{"formula": "SnZnSe2", "sg": "R3m", "case": "sheet, 4 layers", "xc": "PBE+D3(BJ)", "remark": "doubtful", "work function [eV]": 4.01}
{"formula": "(001) rutile-type ZrO2 surface", "sg": "P42/mnm", "case": "thickness t = 4.8 Å", "xc": "r²SCAN", "remark": "doubtful: it includes the strain energy of another functional's geometry", "surface energy [J/m2]": 2.29, "observed": "ZrO2 (monoclinic, P21/c): mean surface energy = 1.9 J/m² (surface enthalpy, derived from calorimetric data)"}
{"formula": "Rb2Al2As2O7", "sg": "Imm2", "xc": "PBEsol", "mean electron effective mass [m_e]": 1.16}
{"formula": "(010) monoclinic Te2GeO6 surface", "sg": "P21/c", "case": "thickness t = 13.8 Å", "xc": "PBE+D3", "electron affinity [eV]": 4.01}
{"formula": "TiGeSi", "sg": "C2/c", "case": "(100) surface, 10.6 Å film", "xc": "PBE", "density of states within about 0.2 eV of the Fermi level [states/eV per atom]": 0.522}
{"formula": "alpha-GaN", "case": "Sn-on-Ga substitution, site fraction 1/18", "xc": "PBEsol", "lattice constant a [Å]": 3.210, "lattice constant c [Å]": 5.243, "mean distance from the doped site to its 4 nearest neighbours [Å]": 2.086, "change in volume per atom [%]": 2.740}
{"formula": "TiSnS4", "sg": "C2/m", "case": "sheet, 2 layers", "xc": "PBE+D3(BJ)", "cleavage energy [J/m2]": 0.41}
{"formula": "MgZn2O3", "sg": "Immm", "case": "(001) surface, 13.5 Å film", "xc": "rigid-ion Morse (force field)", "surface energy [J/m2]": 1.98}
{"formula": "monoclinic Sb4SnGe7", "sg": "P2", "xc": "PBEsol", "mean distance from Sn to its 6 nearest neighbours [Å]": 2.916, "mean distance from Ge to its 6 nearest neighbours [Å]": 2.831}
{"formula": "monoclinic Ge5Si7", "sg": "Cm", "case": "neutral Si vacancy (site 5 of 7), 36 atoms/cell", "xc": "PBEsol", "mean outward shift of the defect site's first shell of neighbours [Å]": -0.257, "largest shift of a host atom [Å]": 0.312}
{"formula": "Ba2SrHfTi2O9", "sg": "Cmmm", "xc": "PBEsol", "volume [Å³/atom]": 12.9}
{"formula": "cubic CsRbNaScF6", "sg": "F-43m", "xc": "PBEsol", "density [g/cm³]": 4.043, "mean distance to the nearest neighbour [Å]": 2.261, "lattice constant a [Å]": 8.696, "mean distance from Rb to its 12 nearest neighbours [Å]": 3.079, "mean distance from Cs to its 12 nearest neighbours [Å]": 3.079}
{"formula": "MnCoS2", "sg": "R-3m", "case": "(11-20) surface, 5.3 Å film", "xc": "LDA", "density of states within about 0.2 eV of the Fermi level [states/eV per atom]": 0.948, "spin polarisation near the Fermi level [%]": -47.32, "largest spin moment on one atom [μB]": 3.613}
{"formula": "PtNiSi2", "sg": "Pmn21", "case": "(010) surface, 10.8 Å film", "xc": "PBE", "mean distance to the nearest neighbour [Å]": 2.349, "distance between the film's outermost nuclei [Å]": 9.703, "shortest distance between two atoms [Å]": 2.297}
{"formula": "trigonal Ga2TeSe", "sg": "P-3m1", "case": "free-standing 2D crystal, 3-layer slab", "xc": "PBE+D3(BJ)", "cleavage energy [J/m2]": 0.31}
{"formula": "(11-20) rhombohedral LiBiO3 surface", "sg": "R-3c", "case": "thickness t = 10.8 Å", "xc": "LDA", "surface energy [J/m2]": 1.36}
{"formula": "hexagonal HfTe2", "sg": "P63mc", "xc": "PBE+D3(BJ)", "volume [Å³/atom]": 29.2}
{"formula": "BiSbTe3", "case": "neutral Te vacancy (next to 1 Bi and 2 Sb) in a sheet, 20-atom cell", "xc": "PBEsol", "remark": "doubtful", "ionization energy [eV]": 4.74}
{"formula": "YNbO4", "sg": "P2/c", "xc": "HSE06@PBE", "computed widest gap near the Fermi level [eV]": 5.402, "computed gap between filled and empty levels [eV]": 5.402, "observed": "YNbO4 (C2/c): optical gap = 4.4 eV (luminescence excitation spectrum)"}
{"formula": "orthorhombic TiSi", "sg": "Cmmm", "xc": "LDA", "density of states within about 0.2 eV of the Fermi level [states/eV per atom]": 0.572, "mean Fermi velocity [10⁵ m/s]": 4.118}
{"formula": "GaAlP2", "sg": "R3m", "case": "neutral P vacancy (next to 1 Al and 3 Ga), 28-atom cell", "xc": "r²SCAN", "largest spin moment on one atom [μB]": 0.087}
{"formula": "Al2CTe", "sg": "R3m", "xc": "HSE06", "computed band gap [eV]": 0.50}
{"formula": "orthorhombic BaSr3S6", "sg": "Imm2", "xc": "HSE06", "remark": "doubtful: it includes the strain energy of another functional's geometry", "energy of mixing from Ba2S3 and Sr2S3 in the I41md structure [meV/atom]": 13.49}
{"formula": "(100) rutile TiO2 surface", "case": "thickness t = 9.2 Å", "xc": "r²SCAN", "ionization energy [eV]": 8.09, "observed": "TiO2 (P42/mnm): ionisation energy = 8.2 eV ((110) face)"}